## NiCu5 (C2/m)
r2SCAN meta-GGA results
volume: 11.2 Å^3/atom

## Ca6Ge2SO (C2/m)
DFT-LDA results
volume: 23.3 Å^3/atom

## Al2PBi (R3m)
DFT-LDA results
volume: 25.0 Å^3/atom

## ZnHg3S2Te2 (P3m1)
Stillinger-Weber (force field) results
volume: 27.8 Å^3/atom

## ZnCdAl4O8 (F-43m)
SevenNet-0 (machine-learned potential) results
volume: 10.3 Å^3/atom

## Sn2GeSiO8 (Imm2)
r2SCAN meta-GGA results
volume: 10.3 Å^3/atom

## Sn2Pb6Se5Te2S (Pm)
PET-OMat-S (machine-learned potential) results
volume: 31.1 Å^3/atom

## ordered Mg0.25Cd0.75O (Cmc21)
MACE-MPA-0 (machine-learned potential) results
volume: 15.6 Å^3/atom

## K2Zn2O3 (P21/c)
DFT (PBEsol) results
volume: 14.8 Å^3/atom

## Ge4S2SeTe (Pm)
DFT-LDA results
volume: 21.3 Å^3/atom

## KGa3 (Fm-3m)
MACE-MPA-0 (machine-learned potential) results
volume: 23.1 Å^3/atom
observed: KGa3 (I-4m2): volume = 24.30 Å³/atom (diffraction)

## CuAlHf2O6 (R3)
MACE-MPA-0 (machine-learned potential) results
volume: 11.3 Å^3/atom

## YScPb (I4/mmm)
DFT (PBE) results
volume: 27.5 Å^3/atom

## NbW3Ti2C6 (C2/m)
DFT (PBEsol) results
volume: 10.2 Å^3/atom

## WSSe (Cm)
PET-OMAD-S+D3(BJ) (machine-learned potential) results
volume: 17.7 Å^3/atom

## Si4Sn3Ge (Pm)
DFT (PBEsol) results
volume: 26.3 Å^3/atom

## cubic PtBi2
DFT (PBE) results
volume: 26.6 Å^3/atom
observed: volume = 25.08 Å³/atom (diffraction)

## Ni6GeSi (P4/mmm)
SevenNet-0 (machine-learned potential) results
volume: 11.0 Å^3/atom

## LaH2F (P6/mmm)
r2SCAN meta-GGA results
volume: 17.6 Å^3/atom

## ordered Ta1.5Nb0.5O5 (Cm)
DFT (PBEsol) results
volume: 13.8 Å^3/atom

## CoAg (P4/mmm)
MACE-MPA-0 (machine-learned potential) results
volume: 14.6 Å^3/atom

## LaSi2NbO8 (I-4m2)
MACE-MPA-0 (machine-learned potential) results
volume: 12.3 Å^3/atom

## YScN2 (P4/mmm)
PET-OMAD-S (machine-learned potential) results
volume: 12.8 Å^3/atom

## ordered AlP0.5As0.5 (Pmc21)
r2SCAN meta-GGA results
volume: 21.6 Å^3/atom

## HgZnSeTe (P3m1)
r2SCAN meta-GGA results
volume: 29.0 Å^3/atom

## ordered Sn0.25Si0.25Ge0.5 (P-4m2)
PET-OMAD-S (machine-learned potential) results
volume: 24.6 Å^3/atom

## Ni4Fe3Pt (I4/mmm)
DFT (PBEsol) results
volume: 11.4 Å^3/atom

## Y2PBrCl2 (Pmmm)
DFT (PBEsol) results
volume: 26.9 Å^3/atom

## Mo2As3P (Cm)
DFT (PBEsol) results
volume: 16.0 Å^3/atom

## Y4P2Se3 (P-6m2)
PET-MAD-S 1.6 (machine-learned potential) results
volume: 27.3 Å^3/atom

## Ag2In2Se3S (C2)
DFT (PBE) results
volume: 27.9 Å^3/atom

## Cs2Pt3S4 (Fmmm)
PET-MAD-S 1.6 (machine-learned potential) results
volume: 27.6 Å^3/atom
observed: volume = 26.22 Å³/atom (diffraction)